formula  symmetry  case  theory  remark  result  experiment
ordered Sn0.5Ge0.5  F-43m  under an applied pressure of 6 GPa  DFT (PBE)  -  electronic DOS g(E_F) 0.010 states/eV per atom  -
TiMoS4  P-6m2  -  r²SCAN+rVV10  -  electronic DOS g(E_F) 0.169 states/eV per atom  -
ScAg4  I4/m  under an applied pressure of 8 GPa  DFT (PBE)  -  electronic DOS g(E_F) 0.332 states/eV per atom  -
TaSiC2  P63mc  -  DFT (r2SCAN)  -  electronic DOS g(E_F) 0.323 states/eV per atom; Hill-averaged shear modulus G_H 113.2 GPa; VRH Young's modulus 287.7 GPa; elastic stiffness coefficient c11 413.7 GPa; elastic stiffness coefficient c12 116.2 GPa; elastic stiffness coefficient c13 119.3 GPa  -
PtCo3GeSi3  Pm  -  DFT (PBE)  -  electronic DOS g(E_F) 0.324 states/eV per atom  -
fcc zinc  -  -  DFT (PBE)  doubtful  electronic DOS g(E_F) 0.337 states/eV per atom; average band velocity magnitude at E_F 13.54 10⁵ m/s  -
ordered Zr0.5Hf0.5Cu  Pmma  -  PBE+SOC  doubtful: the k-mesh, or the interpolation on it, may be too coarse  electronic DOS g(E_F) 0.942 states/eV per atom  -
Ta  Im-3m  -  WC  -  electronic DOS g(E_F) 1.284 states/eV per atom; average band velocity magnitude at E_F 6.385 10⁵ m/s  -
O3-LiMoO2  -  -  r²SCAN+rVV10  -  electronic DOS g(E_F) 0.228 states/eV per atom; average band velocity magnitude at E_F 7.692 10⁵ m/s  -
RhCuAl  P3m1  -  DFT (PBEsol)  -  electronic DOS g(E_F) 0.451 states/eV per atom; average band velocity magnitude at E_F 5.496 10⁵ m/s  -
antiperovskite Fe3NiN  -  +0.75% uniaxial strain parallel to [110]  DFT (LDA)  -  electronic DOS g(E_F) 1.398 states/eV per atom; near-E_F spin polarization -42.99 %; largest single-site spin moment (m_max) 1.797 μ_B  -
YGe2  P6/mmm  -  DFT (PBEsol)  -  electronic DOS g(E_F) 0.460 states/eV per atom; average band velocity magnitude at E_F 7.190 10⁵ m/s  -
YNb  Pm-3m  -  DFT (PBE)  doubtful  electronic DOS g(E_F) 2.097 states/eV per atom  -
CuZnInSb2  Pmmm  under an applied pressure of 3 GPa  DFT (PBE)  doubtful  electronic DOS g(E_F) 0.424 states/eV per atom  -
Pd2HgAg  C2/m  -1% biaxial strain in the (010) plane  DFT (PBE)  -  electronic DOS g(E_F) 0.502 states/eV per atom; E(ε) − E(0) 1.879 meV/atom; mean biaxial stress (tension positive) -1.576 GPa  -
LuZrPtAu3  Cm  under an applied pressure of 8 GPa  revPBE  -  electronic DOS g(E_F) 0.350 states/eV per atom  -
L12 FeNi3  Pm-3m  +1% uniaxial strain along [001]  WC  -  electronic DOS g(E_F) 0.759 states/eV per atom; near-E_F spin polarization -60.67 %; largest single-site spin moment (m_max) 2.845 μ_B  unstrained FeNi3 (Pm-3m): ordered moment 2.97 μB (for Fe, neutron diffraction)
NbSiC2  P-4m2  -  rVV10  -  electronic DOS g(E_F) 0.672 states/eV per atom; average band velocity magnitude at E_F 3.375 10⁵ m/s  -
RuSi2  Fm-3m  in the CoSi2 lattice  DFT (LDA)  -  electronic DOS g(E_F) 0.659 states/eV per atom; elastic stiffness coefficient c11 358.5 GPa; elastic stiffness coefficient c12 399.0 GPa; elastic stiffness coefficient c44 -41.60 GPa  -
corundum V2O3  R-3c  at 15 GPa  DFT (PBEsol)  -  electronic DOS g(E_F) 0.296 states/eV per atom; near-E_F spin polarization 2.28 %  -
rutile molybdenum dioxide  P42/mnm  -  DFT (LDA)  -  electronic DOS g(E_F) 1.037 states/eV per atom; near-E_F spin polarization 39.03 %; largest single-site spin moment (m_max) 1.005 μ_B  -
MgP2TiSe6  C2  -  DFT (LDA)  not the ground state  electronic DOS g(E_F) 0.599 states/eV per atom; near-E_F spin polarization 66.39 %; largest single-site spin moment (m_max) 0.652 μ_B  -
PtNiSi2  Pmc21  -1% uniaxial strain along [010]  DFT (PBE)  -  electronic DOS g(E_F) 0.236 states/eV per atom; E(ε) − E(0) 0.705 meV/atom; stress along the uniaxial loading direction (positive for tension) -1.724 GPa  -
LaAg5  P6/mmm  -  rSCAN  -  electronic DOS g(E_F) 0.496 states/eV per atom  -
PdPbBi  I4mm  +1.5% equibiaxial strain in (001)  rVV10  -  electronic DOS g(E_F) 0.431 states/eV per atom; average band velocity magnitude at E_F 8.505 10⁵ m/s  -
CoPd2Si6  Immm  -  LDA (VWN)  -  electronic DOS g(E_F) 0.196 states/eV per atom  -
GeBiGaSe4  I-4m2  -  DFT (r2SCAN)  -  electronic DOS g(E_F) 0.177 states/eV per atom  -
TaS2  -  sheet  DFT (PBE)  -  electronic DOS g(E_F) 0.472 states/eV per atom  -
ordered Sn0.25Si0.25Ge0.5  P3m1  +1% equibiaxial strain in (0001)  DFT (PBE)  -  electronic DOS g(E_F) 0.059 states/eV per atom; E(ε) − E(0) 2.085 meV/atom; mean biaxial stress (tension positive) 1.310 GPa  -
MgCuO2  R-3m  -  DFT (PBEsol)  -  electronic DOS g(E_F) 0.929 states/eV per atom; average band velocity magnitude at E_F 1.281 10⁵ m/s; near-E_F spin polarization -100 %; largest single-site spin moment (m_max) 0.613 μ_B  -
PbSiGe2  P3m1  at 6 GPa  DFT (PBE)  -  electronic DOS g(E_F) 0.211 states/eV per atom; average band velocity magnitude at E_F 4.572 10⁵ m/s  -
PO2  Fm-3m  -  DFT (PBEsol)  -  electronic DOS g(E_F) 0.357 states/eV per atom; average band velocity magnitude at E_F 5.167 10⁵ m/s  -